ZrO2 [Pca21], +2% biaxial strain in the (100) plane; PET-MAD-S 1.6+D3(BJ) (machine-learned potential); mean atomic volume: 11.6 Å³/atom [expt.: unstrained ZrO2 (Pca21): volume 11.28 Å³/atom (diffraction)]
Fe13Co3 [P4/mmm], (001) in-plane biaxial strain of +3%; PBE; electronic density of states near the Fermi level (within about 0.4 eV): 0.667 states/eV per atom; spin polarization near the Fermi level: -19.16 %; largest local spin magnetic moment μ_spin: 2.658 μB; ΔE vs. the undeformed cell: 15.65 meV/atom; average in-plane stress (σxx + σyy)/2 (tensile > 0): 7.142 GPa
Sn3SiGe2 [Imm2], (001) in-plane biaxial strain of +1%; PBEsol (remark: doubtful); electronic density of states near the Fermi level (within about 0.2 eV): 0.094 states/eV per atom
Na2SiO3 [Cmc21]; HSE03; calculated electronic band gap: 5.26 eV
Hf2AgCd [P4mm], +3% biaxial strain in the (001) plane; PET-OMAD-S (machine-learned potential); lowest zone-center optical phonon frequency (negative if imaginary): 86.96 cm⁻¹
SbInSe2Te, sheet, +1% biaxial strain in its plane; revPBE+D3(BJ); ΔE vs. the undeformed cell: 1.453 meV/atom; mean normal membrane stress (tension positive): 0.840 N/m
rutile-type SiO2, +3.6% shear, axes [001] and [100]; HSE06@PBE; calculated electronic band gap: 7.13 eV [expt.: unstrained SiO2 (P42/mnm): optical gap 8.75 eV (single crystal, 290 K, optical absorption threshold)]
kyanite (Al2SiO5) [P-1], uniaxial strain ε = -3% along [001]; rigid-ion Morse (force field); ΔE vs. the undeformed cell: 6.631 meV/atom; uniaxial stress (+ tensile, − compressive): -7.785 GPa
InTe [P63/mmc]; PBE+D3(BJ) (remark: doubtful: the gap is so narrow that the bands may be inverted); directional harmonic mean hole mass ⟨1/mh*⟩⁻¹: 0.096 m_e [expt.: InTe (tetragonal, I4/mcm): hole mass 0.26 m_e]
MoRuN2 [Cmc21]; PBE; electronic density of states near the Fermi level (within about 0.4 eV): 0.612 states/eV per atom
In2AlGaP3As [Pmm2], external pressure of 2 GPa; HSE06@PBE; calculated minimum direct band gap: 1.735 eV
Re2SSe2Te [P3m1]; LDA; formation enthalpy: -0.11 eV/atom
YInN2 [Pm]; PET-OMat-S (machine-learned potential); lowest zone-center optical phonon frequency (negative if imaginary): 92.17 cm⁻¹
HfZr4O10 [I4/mmm]; PBEsol; a-axis lattice constant: 3.576 angstrom; lattice parameter c: 25.29 angstrom; ρ_calc: 7.222 g/cm3; ⟨dNN⟩: 2.188 angstrom; minimum distance from O to its nearest neighbors: 2.181 angstrom; distance from O to its farthest first-shell neighbor: 2.194 angstrom
MnCoB2 [Pmn21]; revPBE; magnetic moment: 0.49 μ_B/atom [expt.: Co0.5Mn0.5B (alloy, Pnma): saturation moment per atom 0.4245 μB (VSM)]
WReS4 [P-6m2], external pressure of 4.5 GPa; rev-vdW-DF2; a-axis lattice constant: 3.119 angstrom; lattice parameter c: 11.76 angstrom; ρ_calc: 8.352 g/cm3; ⟨dNN⟩: 2.401 angstrom; minimum distance from W to its nearest neighbors: 2.403 angstrom; distance from W to its farthest first-shell neighbor: 2.403 angstrom
spinel CdIn2O4, (001)-plane biaxial strain: +2.4%, cell clamped out of plane; PBE; ⟨dNN⟩: 2.238 angstrom; minimum distance from O to its nearest neighbors: 2.230 angstrom; distance from O to its farthest first-shell neighbor: 2.281 angstrom
hcp Ag [P63/mmc], (11-20) in-plane biaxial strain of +0.75%; PBEsol; electronic density of states near the Fermi level (within about 0.2 eV): 0.292 states/eV per atom; ⟨vF⟩: 12.87 10⁵ m/s; ΔE vs. the undeformed cell: 0.706 meV/atom; average in-plane stress (σxx + σyy)/2 (tensile > 0): 1.050 GPa
BaCaNb2O6 [P4mm]; MACE-MPA-0 (machine-learned potential); mean atomic volume: 13.9 Å³/atom
HfWO5 [I4mm]; PBE (remark: doubtful); directional harmonic mean hole mass ⟨1/mh*⟩⁻¹: 1.663 m_e
Co2Ni2Pb3Sb9 [Cm]; PBE; formation enthalpy: -0.07 eV/atom
GeSiO4 [P-6m2]; HSE06@PBE; calculated electronic band gap: 5.91 eV
Na4Ag2Mn3O6 [C2/c]; r²SCAN; magnetic moment: 0.00 μ_B/atom
LiGa [Fd-3m]; PBE; ρ_calc: 4.091 g/cm3; ⟨dNN⟩: 2.724 angstrom; a-axis lattice constant: 6.291 angstrom; average of the 8 shortest interatomic distances from the Ga site: 2.724 angstrom [expt.: a = 6.15 Å (diffraction)]